monoclinic Co2 Pd1 Sn4 [C2/m, #12] was studied in PBEsol, where its lowest zone-centre optic mode frequency (negative when imaginary) equals 94.42 1/cm.
Within HSE06, tetragonal Al5 Nb1 Ni2 [I4/mmm, #139] is found to have a lowest zone-centre optic mode frequency (negative when imaginary) of 149.5 1/cm.
orthorhombic Nb3 Pt1 Ta2 [Cmmm, #65] was studied in MACE-MPA-0 (machine-learned potential), where its lowest zone-centre optic mode frequency (negative when imaginary) equals 78.41 1/cm.
rhombohedral Al4 Cu1 Ge2 Lu1 [R-3m, #166] was studied in PBEsol, where its lowest zone-centre optic mode frequency (negative when imaginary) equals 71.36 1/cm.
cubic Ni11 Si5 [Pm-3m, #221] was studied in PBEsol, where its lowest zone-centre optic mode frequency (negative when imaginary) equals -86.30 1/cm.
Within PBEsol, orthorhombic Cd1 Cu2 O3 [Cmmm, #65] is found to have a lowest zone-centre optic mode frequency (negative when imaginary) of -150.6 1/cm.
Within MACE-MPA-0 (machine-learned potential), MoWPt6Ge8 [R3] is found to have a lowest zone-centre optic mode frequency (negative when imaginary) of 26.92 1/cm.
rhombohedral Co7 Nb3 Pt1 Ti1 [R3m, #160] was studied in PET-OMat-S (machine-learned potential), where its lowest zone-centre optic mode frequency (negative when imaginary) equals -49.78 1/cm.
tetragonal Co2 Ge3 Ni1 [P4/mmm, #123] was studied in PET-OMat-S (machine-learned potential), where its lowest zone-centre optic mode frequency (negative when imaginary) equals 48.61 1/cm.
Within PBEsol, CsAuHgS2 [Cmme] is found to have a lowest zone-centre optic mode frequency (negative when imaginary) of 21.03 1/cm, an average electronic part of the relative permittivity of 6.014 and a mean long-wavelength refractive index of 2.452.
Within PET-OMat-S (machine-learned potential), cubic Cl1 F3 Ta1 [Pm-3m, #221] is found to have a lowest zone-centre optic mode frequency (negative when imaginary) of -118.2 1/cm.
triclinic C8H6I4 [P-1, #2] (at 1.5 gigapascals) was studied in r2SCAN+D3(BJ), where its lowest zone-centre optic mode frequency (negative when imaginary) equals 30.48 1/cm.
Within PBEsol, rock salt sodium fluoride [Fm-3m, #225] (+1.6% biaxial (001) strain at constant perpendicular cell length) is found to have a lowest zone-centre optic mode frequency (negative when imaginary) of 215.2 1/cm, an average electronic part of the relative permittivity of 1.876, a mean long-wavelength refractive index of 1.370 and an optical birefringence (extraordinary minus ordinary) of -0.003. As measured, unstrained NaF (Fm-3m) has an electronic permittivity of 1.74 and a refractive index of 1.326 (single crystal, at 589 nm, 298 K).
Sr2Au3Ag4 [Fmmm] was studied in MACE-MPA-0 (machine-learned potential), where its lowest zone-centre optic mode frequency (negative when imaginary) equals 12.88 1/cm.
tetragonal Ni1 Pt6 Ru1 [P4/mmm, #123] was studied in SevenNet-0 (machine-learned potential), where its lowest zone-centre optic mode frequency (negative when imaginary) equals -82.92 1/cm.
Within PBEsol, orthorhombic Cu1 K1 Te3 U1 [Cmcm, #63] is found to have a lowest zone-centre optic mode frequency (negative when imaginary) of 24.19 1/cm.
trigonal Co4 Ta2 W3 [P-3m1, #164] was studied in EAM (force field), where its lowest zone-centre optic mode frequency (negative when imaginary) equals 78.22 1/cm.
double perovskite Ba2CdWO6 [Fm-3m] was studied in PBEsol, where its lowest zone-centre optic mode frequency (negative when imaginary) equals -105.8 1/cm, its average electronic part of the relative permittivity equals 4.855, its mean long-wavelength refractive index equals 2.203 and its optical birefringence (extraordinary minus ordinary) equals 0.000.
trigonal Cu1 Mg1 O6 Zn4 [P3, #143] was studied in SevenNet-l3i5 (machine-learned potential), where its lowest zone-centre optic mode frequency (negative when imaginary) equals 80.87 1/cm.
orthorhombic Co1 Fe3 Ni7 Pt1 [Pmm2, #25] was studied in EAM (force field), where its lowest zone-centre optic mode frequency (negative when imaginary) equals 87.59 1/cm.
orthorhombic Au1 Mo4 [Fmmm, #69] was studied in PET-OMat-S (machine-learned potential), where its lowest zone-centre optic mode frequency (negative when imaginary) equals -44.40 1/cm.
Within Stillinger-Weber (force field), tetragonal Cd7 S1 Te6 [I-4m2, #119] is found to have a lowest zone-centre optic mode frequency (negative when imaginary) of 30.59 1/cm.
Within PET-OMat-S (machine-learned potential), tetragonal Co2 Fe3 Pd2 [I4mm, #107] (remark: doubtful: it relaxed to a cell whose proportions differ from the given one's by over 8%) is found to have a lowest zone-centre optic mode frequency (negative when imaginary) of 86.15 1/cm.
Within PET-OMAD-S (machine-learned potential), orthorhombic Au2 I4 K1 Tl1 [I222, #23] is found to have a lowest zone-centre optic mode frequency (negative when imaginary) of 21.19 1/cm.